Computed values

Calculations on cubic In2CdS4 with MACE-MPA-0 (machine-learned potential) yield a volume of 23.7 Å³/atom. Experimentally, it has a volume of 22.48 Å³/atom (diffraction).
Calculations on InI (Cmcm, #63) with GGA-PBEsol yield a volume of 34.4 Å³/atom. Measurements on it find a volume of 37.35 Å³/atom (diffraction).
Calculations on Te4TiGeO12 (P-1, #2) with SevenNet-0 (machine-learned potential) yield a volume of 16.5 Å³/atom.
With GGA-PBEsol, we obtain for zinc-blende GaSb (F-43m) a volume of 28.5 Å³/atom.